Calculations on a (011)-oriented nickel monosilicide surface (Pnma) (outer planes as cut: Si2/Ni2/Ni2/Si2 at depths of 0.0/0.8/1.1/1.9 Å, axes: 5.2 × 3.4 × 5.6 Å) with r2SCAN+rVV10//rev-vdW-DF2 (remark: not checked against measurements) yield a work function Φ of 4.82 eV. Experimentally, NiSi (Pnma) has a work function of 4.82 eV.
Calculations on a (012)-oriented Rh2Si surface (Pnma) (outer planes as cut: Si/Si/Rh/Rh at depths of 0.0/0.2/0.4/0.5 Å, axes: 5.5 × 3.9 × 7.4 Å) with rev-vdW-DF2 (remark: not checked against measurements) yield a work function Φ of 4.98 eV.
Calculations on a (011)-oriented dinickel silicide surface (Pnma) (outer planes as cut: Si2/Si2/Ni2/Ni2 at depths of 0.0/0.9/1.1/1.9 Å, axes: 5.0 × 3.7 × 7.0 Å) with RPBE//rev-vdW-DF2 (remark: not checked against measurements) yield a work function Φ of 4.74 eV. Experimentally, Ni2Si (Pnma) has a work function of 4.94 eV.
With RPBE, we obtain for 1 ML pseudomorphic Ru/Rh(111) (remark: the added element's arrangement is assumed) a work function Φ of 5.01 eV.
With optB88-vdW//rev-vdW-DF2, we obtain for the (110) surface of NiSi2 (Fm-3m) (remark: not checked against measurements) a work function Φ of 4.82 eV. Experimentally, NiSi2 (Fm-3m) has a work function of 5.03 eV.
Calculations on the crystal surface cut parallel to the (6 5 -1) plane of columbium (Im-3m) (vicinal to (110), no surface reconstruction) with DFT (PBEsol) (remark: not checked against measurements) yield a work function Φ of 4.37 eV.
With RPBE//rev-vdW-DF2, we obtain for the (101) surface of PtSi (Pnma) (outer planes as cut: Si/Si/Si/Pt at depths of 0.0/0.8/1.5/1.6 Å, axes: 5.7 × 3.6 × 6.0 Å) (remark: not checked against measurements) a work function Φ of 4.36 eV. Measurements on PtSi (Pnma) find a work function of 4.97 eV.
Calculations on Mo-alloyed Cu(100), with a top-layer Mo fraction of 0.25 with RPBE (remark: the added element's arrangement is assumed) yield a work function Φ of 4.25 eV.
With r2SCAN+rVV10//rev-vdW-DF2, we obtain for the (100) surface of Mo5Si3 (I4/mcm) (outer planes as cut: Mo2Si2/Mo2/Si2/Mo2 at depths of 0.0/0.7/1.6/2.2 Å, axes: 9.7 × 9.7 × 4.9 Å) (remark: not checked against measurements) a work function Φ of 4.91 eV.
With LDA on rescaled PBEsol geometries, we obtain for the crystal surface cut parallel to the (3 2 -1) plane of nickel monoaluminide (Pm-3m) (vicinal to (110), no surface reconstruction) (remark: not checked against measurements) a work function Φ of 4.78 eV.
Calculations on the crystal surface cut parallel to the (5 5 -2) plane of molybdenum (Im-3m) (vicinal to (110), no surface reconstruction) with LDA on rescaled PBEsol geometries (remark: not checked against measurements) yield a work function Φ of 4.43 eV.
With r2SCAN+rVV10//rev-vdW-DF2, we obtain for the (103) surface of Pt2Si (I4/mmm) (outer planes as cut: Pt/Si/Pt/Pt at depths of 0.0/0.4/0.9/1.8 Å, axes: 4.0 × 4.0 × 6.0 Å) (remark: not checked against measurements) a work function Φ of 5.14 eV. As measured, Pt2Si (I4/mmm) has a work function of 5.6 eV (approximate mid-value of reported values).
Calculations on the crystal surface cut parallel to the (11 -1 1) plane of iridium (Fm-3m) (vicinal to (100), no surface reconstruction) with DFT (PBEsol) (remark: not checked against measurements) yield a work function Φ of 5.58 eV.
Calculations on the (243) surface of Al (Fm-3m) (unreconstructed, vicinal to (111)) with DFT (PBEsol) (remark: not checked against measurements) yield a work function Φ of 4.18 eV. Experiment gives Al (Fm-3m) a work function of 4.25 eV (approximate value).
Calculations on a (110)-oriented CuAl surface (C2/m) (outer planes as cut: Cu/Al/Cu/Cu at depths of 0.0/0.4/0.6/1.0 Å, axes: 12.1 × 4.1 × 6.9 Å) with r2SCAN+rVV10//rev-vdW-DF2 (remark: not checked against measurements) yield a work function Φ of 4.45 eV.
With LDA on rescaled PBEsol geometries, we obtain for a (153)-oriented titanium(III) nitride surface (Fm-3m) (unreconstructed, vicinal to N-ended (111), lowest-energy edge termination in PBEsol at midway chemical potentials, whose least coordinated atom is N with 3 neighbours, with 1 fewer N atom per period than the crystal and its terraces would have) (remark: not checked against measurements) a work function Φ of 4.13 eV. In the lab, TiN (Fm-3m) shows a work function of 3.74 eV (approximate value).
With RPBE, we obtain for the tantalum (100) surface a work function Φ of 3.62 eV.
With r2SCAN+rVV10//rev-vdW-DF2, we obtain for a (11-21)-oriented vanadium disilicide surface (P6222) (outer planes as cut: VSi2/Si/VSi/VSi2 at depths of 0.0/0.3/0.4/1.8 Å) (remark: not checked against measurements) a work function Φ of 4.52 eV. Experiment gives VSi2 (P6222) a work function of 3.2 eV (298 K).
Calculations on a (111)-oriented iridium monosilicide surface (Pnma) (outer planes as cut: Ir/Si2/Ir/Si at depths of 0.0/0.1/0.2/0.5 Å, axes: 5.6 × 3.3 × 6.3 Å) with rev-vdW-DF2 (remark: not checked against measurements) yield a work function Φ of 5.05 eV. In experiments on IrSi (Pnma), the work function is 5.08 eV (photoemission in UHV).
With optB88-vdW//rev-vdW-DF2, we obtain for a (11-21)-oriented tantalum disilicide surface (P6422) (outer planes as cut: Si/TaSi/Si/TaSi at depths of 0.0/0.1/1.5/1.6 Å) (remark: not checked against measurements) a work function Φ of 4.59 eV. When TaSi2 (P6222) is measured, the work function is 4.71 eV (298 K).
With r2SCAN+rVV10//rev-vdW-DF2, we obtain for a (100)-oriented cobalt disilicide surface (Fm-3m) (outer planes as cut: Si2/Co/Si2/Co at depths of 0.0/1.3/2.7/4.0 Å) (remark: not checked against measurements) a work function Φ of 4.86 eV. In the lab, CoSi2 (Fm-3m) shows a work function of 4.4 eV (approximate mid-value of reported values).
With RPBE//rev-vdW-DF2, we obtain for a (110)-oriented copper dialuminide surface (I4/mcm) (outer planes as cut: Cu2/Al/Al2/Al at depths of 0.0/0.8/2.1/3.5 Å, axes: 6.0 × 6.0 × 4.9 Å) (remark: not checked against measurements) a work function Φ of 4.32 eV.
With DFT (PBEsol), we obtain for the (20-23) surface of Ru (P63/mmc) (unreconstructed, terrace ending in a close pair of planes, vicinal to (10-11), lowest-energy edge termination in PBEsol, whose least coordinated atom is Ru with 7 neighbours) (remark: not checked against measurements) a work function Φ of 4.83 eV. As measured, Ru (hcp, P63/mmc) has a work function of 4.71 eV (298 K).
Calculations on a (100)-oriented tantalum trialuminide surface (I4/mmm) (D022 structure, 15.3 Å slab, relaxed in the 1×1 cell, cut between atomic planes 1.92 Å apart, with Ta and Al outermost on both sides) with DFT (r2SCAN) yield a work function Φ of 4.38 eV. Measurements on TaAl3 (phase not stated) find a work function of 3 eV (1500 K, approximate).